Calculated properties

With DFT (r2SCAN), we obtain for Cs8Cd7In8ReF48 (Cm, no. 8) a crystal density of 4.97 g/cm³, a decomposition energy (negative if stable) of 55 meV atom⁻¹, a cohesive energy (E_coh) of 3.86 eV per atom and an electronic DOS g(E_F) of 0.05 per eV per atom.
Calculations on YTl2 (Cmmm) with DFT (r2SCAN) yield a bulk modulus of 56 GPa.
Calculations on ordered Mg0.5Zn0.5TiO3 (R3, no. 146) with DFT (r2SCAN) yield a crystal density of 4.56 g/cm³, a decomposition energy (negative if stable) of 4 meV atom⁻¹ and a cohesive energy (E_coh) of 5.90 eV per atom.
Calculations on grumiplucite (Bi2HgS4) with hybrid DFT (HSE06) yield a computed band gap E_g of 1.70 eV. In experiments on it, the band gap is 1.41 eV (powder, diffuse reflectance).
Calculations on CoGe (Pm-3m) with DFT (r2SCAN) yield a crystal density of 8.98 g/cm³, a decomposition energy (negative if stable) of 217 meV atom⁻¹, a cohesive energy (E_coh) of 4.19 eV per atom and an electronic DOS g(E_F) of 0.25 per eV per atom. Measurements on CoGe (Ni3Sn4 type, C2/m) find a density of 8.24 g/cm³ (pycnometric).
Calculations on the (1 1 0) face of LiTl2CuSe4 (I-4, no. 82) with DFT (r2SCAN) yield a specific surface energy of 0.35 J/m².
With HSE06, as a correction to r²SCAN+rVV10, we obtain for the (0 1 0) face of AgCdGaTe3 (Cm, no. 8) an ionisation potential at the HSE06 level of 5.09 eV and a HSE06 electron affinity of 4.25 eV.
Calculations on the (11-20) face of IrB (P-6m2, no. 187) with DFT (r2SCAN) yield a specific surface energy of 2.28 J/m².
With DFT (r2SCAN), we obtain for the (100) surface of Bi2Si2O7 (P21/c) a specific surface energy of 0.62 J/m².
With DFT (r2SCAN), we obtain for Ca2YNbO6 (P2_1/c, no. 14) a bulk modulus of 151 GPa.
With DFT (r2SCAN), we obtain for AgCu2AsS4 (I-42m) an inverse polar-phonon emission rate of hot electrons of 110.7 fs, a hot-electron energy loss rate due to polar optical phonons of 0.224 eV/ps, a hot-electron mass of 0.189 mₑ, a hot-hole mean free time for polar phonon emission of 51.4 fs, a hot-hole −dE/dt from polar LO-phonon emission of 0.484 eV/ps and a hot-hole mass of 0.762 mₑ.
Calculations on the (01-11) surface of Lu2O2S (P-3m1) with r²SCAN+rVV10 yield an E_vac − E_CBM (semilocal DFT) of 2.29 eV and a semilocal ionization energy of 5.74 eV.